Simulation summary

| Crystal | Symmetry | Case | Method | Remark | Bulk modulus [GPa] | expt. |
|---|---|---|---|---|---|---|
| sodium bromate | P2<sub>1</sub>3 | - | r²SCAN | - | 34 | bulk modulus = 29.71 GPa (cubic, single crystal, 300 K, Hill average of single-crystal constants, adiabatic, ultrasonic pulse) |
| lithium metagermanate | Cmc2<sub>1</sub> | - | MS2 | - | 78 | - |
| ZrGeO4 | I41/a | - | r2SCAN+rVV10 | - | 234 | bulk modulus = 238 GPa (high-pressure angle-dispersive powder X-ray diffraction) |
| rock-salt TaC | Fm-3m | - | HSE06+D3 | - | 375 | bulk modulus = 344 GPa (room-temperature experiment of Brown et al. 1966) |
| lutetium manganite | P6<sub>3</sub>cm | - | vdW-DF3-opt2 | - | 169 | - |
| pyrite-type PtSb2 | Pa-3 | - | HSE06+D3 | - | 143 | - |
| scheelite-type barium molybdate(VI) | I4<sub>1</sub>/a | - | vdW-DF2 | - | 58 | bulk modulus = 56 GPa (scheelite, high-pressure synchrotron powder X-ray diffraction) |
| KAl<sub>3</sub>(SO<sub>4</sub>)<sub>2</sub>(OH)<sub>6</sub> | R-3m | at the r2SCAN geometry | RPA | Reuss's bound; only a stand-in for this quantity | 55 | - |
| rutile MgF2 | P42/mnm | - | PBE0 | - | 101 | bulk modulus = 97.1 GPa (rutile, single crystal, 298 K, isothermal, pressure derivative fixed at 5.1, high-pressure X-ray diffraction) |
| hcp thulium | P6<sub>3</sub>/mmc | - | r2SCAN, Reuss's bound at 300 K | - | 45 | bulk modulus = 44.5 GPa (hcp, 300 K, adiabatic) |
| W<sub>5</sub>B<sub>21</sub> | P6<sub>3</sub>/m | - | HSE06+D3 | - | 317 | - |
| rutile TiO2 | P42/mnm | - | optB86b-vdW | - | 221 | bulk modulus = 216 GPa (rutile, isothermal) |
| magnesite (magnesium carbonate) | R-3c | - | PET-OMat, Reuss's bound at 300 K, on a structure that the potential relaxed and DFT didn't | - | 91 | bulk modulus = 114 GPa (magnesite, single crystal, 298 K, adiabatic) |
| rock-salt barium monosulfide | - | - | revPBE+D3 | - | 43 | bulk modulus = 55.1 GPa (powder, isothermal, pressure derivative assumed 5.5, static compression) |
| ordered chalcopyrite zinc tin diphosphide | - | - | HSE06+D3 | - | 80 | bulk modulus = 69.4 GPa (chalcopyrite, 298 K) |
| C15 CaAl<sub>2</sub> | - | - | r2SCAN+D3 | - | 63 | bulk modulus = 47 GPa |
| rhombohedral bismuth iron oxide | - | - | vdW-DF2, Reuss's bound, as under hydrostatic pressure | - | 77 | bulk modulus = 100 GPa (powder, synchrotron XRD in a diamond anvil cell at room temperature) |
| D024 TiNi<sub>3</sub> | - | - | PBE+D3 | - | 212 | - |
| hcp elemental terbium | - | - | r²SCAN | - | 41 | bulk modulus = 38.7 GPa (CRC handbook value) |
| Cs2W3O9(TeO3) | P63 | - | r2SCAN+D4, Reuss's bound, as under hydrostatic pressure | - | 49 | - |
| orthorhombic calcium zirconium trioxide | Pnma | - | optB88-vdW | - | 157 | bulk modulus = 154 GPa |
| crednerite (CuMnO<sub>2</sub>) | - | - | revPBE+D3, Reuss's bound, as under hydrostatic pressure | - | 99 | bulk modulus = 116 GPa (monoclinic distorted delafossite, powder, synchrotron XRD in diamond anvil cell) |
| mcconnellite (copper(I) chromite) | - | - | PBE+D3 | - | 155 | bulk modulus = 156 GPa (delafossite, powder, 298 K, 3rd-order Birch-Murnaghan fit, high-pressure XRD) |
| tetragonal dimolybdenum nitride | - | - | vdW-DF-cx | - | 320 | Mo2N (phase not stated): bulk modulus = 301 GPa |
| MnP-type nickel monosilicide | Pnma | - | optB88-vdW | - | 159 | bulk modulus = 165 GPa (powder, 300 K, synchrotron X-ray diffraction in a diamond anvil cell) |
| perovskite YTiO<sub>3</sub> | - | - | PBE | - | 183 | bulk modulus = 163 GPa (GdFeO3-type perovskite, isothermal, from high-pressure compression) |
| fcc calcium metal | Fm-3m | - | PBE0 | - | 17 | bulk modulus = 17.2 GPa |
| hedenbergite (CaFeSi<sub>2</sub>O<sub>6</sub>) | - | - | PET-OMat, Reuss's bound at 300 K, on a structure that the potential relaxed and DFT didn't | - | 77 | bulk modulus = 118 GPa (single crystal, single-crystal X-ray P-V data to 9.97 GPa) |
| MAX-phase Ti<sub>2</sub>AlN | - | - | LDA | - | 174 | bulk modulus = 169 GPa (powder, synchrotron X-ray diffraction in a diamond anvil cell to about 50 GPa) |
| chalcopyrite copper thiogallate | - | - | PBE | - | 75 | bulk modulus = 96 GPa (chalcopyrite) |
| cubic perovskite strontium titanium trioxide | - | - | r2SCAN+D4 | - | 192 | bulk modulus = 174.1 GPa (adiabatic) |
| tetragonal germanium(IV) oxide | - | - | r2SCAN+D4 | - | 258 | bulk modulus = 250 GPa (rutile type) |